Computed values

At the MACE-MPA-0 (machine-learned potential) level, MoN2Ta in Imm2, orthorhombic shows a volume of 10.5 Å³/atom.

According to LDA, a (010) slab of CoGe2Ni in Pmn21, orthorhombic (16.0 Å film) has an electronic DOS in a window of about ±0.2 eV centered on the Fermi energy of 0.699 states/eV per atom.

According to rSCAN, a freestanding sheet of ClPPbTa in P3m1, trigonal (3 layers) (remark: doubtful) has a vacuum work function of 3.93 eV.

At the MACE-MPA-0 (machine-learned potential) level, a (110) slab of MoNW in Imma, orthorhombic (4.5 Å film) shows a specific surface energy of 2.30 J m⁻².

At the PET-OMAD-S+D3(BJ) (machine-learned potential) level, MoSi2-type Al2Fe shows a volume of 12.0 Å³/atom.

At the PBEsol level, a (001) thin film of AlAu2 (about 9 Å thick) shows a vacuum work function of 4.82 eV.

According to PBEsol, a (110) slab of Cu3Ni2 in I4/mmm, tetragonal (5.3 Å film) has an electronic DOS in a window of about ±0.2 eV centered on the Fermi energy of 1.117 states/eV per atom, a spin polarization near EF of -57.57 % and a maximum atom-resolved spin moment of 0.385 μB.

According to r2SCAN+rVV10, the (001) surface of TiO2(B) in C2/m (12.5 Å film) (remark: doubtful: it includes the strain energy of another functional's geometry) has a specific surface energy of 0.78 J m⁻². Experiment gives TiO2 (rutile, P42/mnm) a mean surface energy of 2.2 J/m² (anhydrous surface).

At the SCAN level, a (0001) slab of beta-MoSi2 (11.0 Å film) shows a vacuum work function of 4.17 eV. Experimentally, MoSi2 (I4/mmm) has a work function of 4.73 eV.

According to GFN1-xTB (tight binding), AlGa3P4 in P-43m, cubic has a highest Gamma-point phonon wavenumber of the calculated cell of 361.9 1/cm and an energy of mixing ΔE_mix (reference states: AlP and GaP, both in space group F-43m) of -34.49 meV atom⁻¹.

At the SevenNet-l3i5 (machine-learned potential) level, O4TiV in Cmmm, orthorhombic shows a volume of 10.5 Å³/atom.

At the r2SCAN level, hexagonal B2Re shows a unit-cell parameter a of 2.907 Å and a cell parameter along the c axis of 7.471 Å. Experimentally, B2Re (P63/mmc) has a = 2.899, c = 7.475 Å (powder, 300 K, X-ray diffraction).

According to PBEsol, the (11-20) surface of AlB2-type CrB2 in P6/mmm (4.4 Å film) has an electronic DOS in a window of about ±0.2 eV centered on the Fermi energy of 0.530 states/eV per atom, a spin polarization near EF of 21.42 % and a maximum atom-resolved spin moment of 0.410 μB.

According to PBE+D3, Cd substituting for Al (site 2 of 2) in Al5GaN6 in P31m (20% Cd) has a maximum atom-resolved spin moment of 0.158 μB.

At the spline MEAM (force field) level, the (110) surface of Ta in Im-3m (11.6 Å film) shows a specific surface energy of 2.75 J m⁻². Measurements on Ta (Im-3m) find a mean surface energy of 2.5 J/m² (at the melting point).

At the LDA level, a neutral Ge-on-Si antisite (site 1 of 6) in Si2CGe in P3m1 (36-atom cell, from the pure elements) (remark: doubtful: it includes the strain energy of another functional's geometry) shows an E_f of 0.27 eV.

At the PBE level, a (101) slab of Ge2Ni2Sr in I4/mmm, tetragonal (3.8 Å film) shows an electronic DOS in a window of about ±0.2 eV centered on the Fermi energy of 0.385 states/eV per atom.

According to LDA, a (101) slab of GeMg4Si in P4/mmm, tetragonal (14.5 Å film) has a specific surface energy of 0.69 J m⁻².

At the r2SCAN level, nitrogen at the carbon position (next to 6 Ta) in C4HfTa3 in Pm-3m, cubic (1 in 16) (remark: doubtful) shows a substitution energy E_sub of -1.09 eV.

At the optB86b-vdW level, Ge2PbSSe3Sn in Cm, monoclinic (remark: doubtful: it includes the strain energy of another functional's geometry) shows an energy of mixing ΔE_mix (reference states: SnPbGe2Se4 and SnPbGe2S4, both in space group Pm) of 11.53 meV atom⁻¹.

According to PET-OMat-S (machine-learned potential), BNi2 in I4/mcm, tetragonal has a volume of 8.7 Å³/atom. Measurements on it find a volume of 8.82 Å³/atom (diffraction).

According to MACE-MPA-0 (machine-learned potential), Cs2I6Sn double perovskite has a polycrystalline shear modulus in the Voigt-Reuss-Hill approximation of 3.32 GPa, a Hill-averaged Young's modulus of 8.89 GPa, an elastic stiffness coefficient c11 of 11.90 GPa, an elastic stiffness coefficient c12 of 7.68 GPa, an elastic stiffness coefficient c44 of 4.52 GPa and a Poisson's ratio (Hill) of 0.337.

At the PBEsol level, a neutral antimony antisite on the gallium site (site 1 of 3) in Al2As4Ga3Sb in Cm, monoclinic (30-atom cell) shows a calculated energy of the lowest unoccupied state relative to the highest occupied state of 0.000 eV.

According to PBEsol, Al4GaP2Sb3 in Cm, monoclinic has a unit-cell parameter a of 7.192 Å, a lattice constant b of 4.154 Å and a cell parameter along the c axis of 17.17 Å.